Calculated properties

Q: What does DFT-PBE give for orthorhombic CePt (Cmcm, no. 63)?
A: The local spin moment on Ce is 0.52 Bohr magnetons.

Task: estimate the B3LYP result for scheelite-type europium(II) tungstate.
Answer: net magnetization 1.17 μB per atom

Task: estimate the LAK result for rutile plumbic oxide.
Answer: atomic volume 14.6 Å^3/atom
Measurements on PbO2 (P42/mnm) find a volume of 13.88 Å³/atom (diffraction).

Q: What does DFT-r2SCAN give for orthorhombic Cs₂CrO₄ (dicesium chromate) (Pnma, no. 62)?
A: The length of lattice vector a is 8.471 Å, the lattice constant b is 6.309 Å and the c-axis lattice parameter is 11.211 Å.
Experimentally, it has a = 8.363, b = 6.226, c = 11.135 Å (diffraction, on the paper's own axes).

Q: What does RPBE give for A15 niobium stannide?
A: The C33 is 203 GPa, the C44 is 22.8 GPa and the C66 is 22.8 GPa.
In experiments on it, the C44 is 39.6 GPa (single crystal, 300 K, 24.5 at.% Sn, ultrasonic).

Task: estimate the RPBE result for monoclinic lanthanum orthovanadate.
Answer: calculated minimum direct band gap 3.51 eV

Task: estimate the r2SCANh result for orthorhombic Sr(N₃)₂ (strontium diazide) (Fddd, no. 70).
Answer: ε_inf 2.78

Task: estimate the DFT-r2SCAN result for cubic LiF (lithium fluoride) (Fm3̄m, no. 225).
Answer: E_form -3.17 eV per atom
In experiments on it, the formation enthalpy is -616 kJ/mol, or -3.192 eV/atom (298 K).

Q: What does RPBE give for PbFCl-type lanthanum oxide chloride?
A: The atomic volume is 20.9 Å^3/atom.
When it is measured, the volume is 19.47 Å³/atom (293 K, diffraction).

Q: What does vdW-DF2 give for zhangpeishanite (barium fluoride chloride)?
A: The longitudinal velocity of sound is 4.00 km/s, the transverse speed of sound is 2.11 km/s and the Debye temp. is 240 K.

Q: What does revTPSS give for B2 ScIr (Pm3̄m, no. 221)?
A: The E_form is -0.97 eV per atom.
Experimentally, it has a formation enthalpy of -179.4 kJ/mol (powder, direct synthesis calorimetry).

Task: estimate the DFT-r2SCAN result for o-terbium manganite (remark: in its own antiferromagnetic order; 4f moments left out).
Answer: net magnetization 0.00 μB per atom

Task: estimate the vdW-DF-cx result for calcite calcium carbonate (R3̄c, no. 167).
Answer: aggregate shear modulus 32.5 GPa, tensile modulus (isotropic) 85.7 GPa, Poisson's ratio (polycrystalline average) 0.319, C11 154 GPa, C12 62.3 GPa and C13 57.2 GPa
In the lab, it shows a shear modulus of 31.81 GPa (calcite, 298 K, Hill average of single-crystal stiffnesses, ultrasonic pulse), a Young's modulus of 88.3 GPa (polycrystal, pressed powder compact, 8 um particles, extrapolated to zero porosity, beam bending), a Poisson's ratio of 0.316 (calcite), a C11 of 137.1 GPa (calcite, single crystal), a C12 of 53.9 GPa (calcite) and a C13 of 51.2 GPa (calcite, single crystal).

Q: What does r2SCAN, Reuss's bound at 300 K give for orthorhombic Re₃B (Cmcm, no. 63)?
A: The bulk modulus B0 is 381 GPa.
As measured, it has a bulk modulus of 409 GPa (high-pressure X-ray diffraction).

Task: estimate the r2SCAN+D4 result for orthorhombic europic fluoride.
Answer: length of lattice vector a 6.632 Å, lattice constant b 7.006 Å and c-axis lattice parameter 4.357 Å
Experimentally, EuF3 (Pnma) has a = 6.616, b = 7.013, c = 4.392 Å (diffraction, on the paper's own axes).

Q: What does r2SCAN0 give for CaC2-type lanthanum carbide?
A: The atomic volume is 17.0 Å^3/atom.
In the lab, LaC2 (I4/mmm) shows a volume of 16.95 Å³/atom (diffraction).

Q: What does DFT-HSE06 give for PtSe2 (P-3m1) (remark: it relaxed far from the starting structure)?
A: The calculated bandgap is 1.51 eV.
Measurements on PtSe2 (1T, P-3m1) find a band gap of 0.62 eV (film, bilayer, scanning tunneling spectroscopy).

Task: estimate the SCAN result for orthorhombic BiSeI (bismuth selenide iodide) (Pnma, no. 62).
Answer: calculated minimum direct band gap 1.71 eV
Experimentally, BiSeI (Pnma) has a smallest direct gap of 1.39 eV (film, room-temperature photoluminescence peak).

Q: What does B3LYP give for monoclinic Ba(N₃)₂ (barium diazide) (P2₁/m, no. 11)?
A: The calculated minimum direct band gap is 5.44 eV.

Task: estimate the SCAN result for monoclinic copper monoxide (C2/c, no. 15).
Answer: length of lattice vector a 4.076 Å, lattice constant b 4.091 Å, c-axis lattice parameter 5.132 Å and β angle 90.66 degrees
Experimentally, it has a = 4.695, b = 3.418, c = 5.133 Å (monoclinic (tenorite), 300 K, powder X-ray diffraction, on the paper's own axes).

Q: What does BEEF-vdW give for monoclinic WAl₄ (Cm, no. 8)?
A: The length of lattice vector a is 5.272 Å, the lattice constant b is 17.789 Å, the c-axis lattice parameter is 5.232 Å and the β angle is 99.97 degrees.

Q: What does vdW-DF-cx give for Ni31Si12 (P321)?
A: The atomic volume is 10.7 Å^3/atom.
In the lab, it shows a volume of 11.01 Å³/atom (diffraction).

Q: What does rVV10 give for NbSe3 (P21/m)?
A: The length of lattice vector a is 10.213 Å, the lattice constant b is 3.545 Å, the c-axis lattice parameter is 15.812 Å and the β angle is 107.67 degrees.

Q: What does r2SCAN0 give for rock-salt lead monotelluride?
A: The atomic volume is 34.5 Å^3/atom.
As measured, it has a volume of 33.61 Å³/atom (298 K, diffraction).

Task: estimate the LAK, Reuss's bound, as under hydrostatic pressure result for orthorhombic BaMnF₄ (barium manganese tetrafluoride) (Cmc2₁, no. 36).
Answer: bulk modulus B0 57 GPa

Task: estimate the G0W0 and the Wannier-Mott model, for the lowest exciton, which may be dark or indirect result for tetragonal NaInTe₂ (I4/mcm, no. 140) (at the r2SCAN+rVV10 geometry) (remark: estimated for the indirect exciton, with the direct one at 1.84 eV, and with the binding by the Wannier–Mott model).
Answer: calculated optical gap 1.64 eV

Q: What does B3LYP give for B2 YRh (Pm3̄m, no. 221)?
A: The atomic volume is 20.6 Å^3/atom.
When YRh (Pm-3m) is measured, the volume is 19.77 Å³/atom (diffraction).

Q: What does revTPSS give for caesium silver bismuth chloride double perovskite?
A: The E_form is -1.37 eV per atom.

Task: estimate the DFT (LDA) result for B1 cadmium monoxide.
Answer: length of lattice vector a 4.634 Å
In experiments on it, a = 4.695 Å (298 K).

Q: What does DFT-PBE give for L12 FePt₃?
A: The atomic volume is 14.9 Å^3/atom.
Measurements on it find a volume of 14.42 Å³/atom (diffraction).

Q: What does r2SCAN+D3 give for hexagonal diiron phosphide?
A: The C33 is 356 GPa, the C44 is 136 GPa and the C66 is 120 GPa.

Q: What does AM05 give for bixbyite indium sesquioxide (Ia3̄, no. 206)?
A: The atomic volume is 13.1 Å^3/atom.
In the lab, In2O3 (Ia-3) shows a volume of 12.94 Å³/atom (diffraction).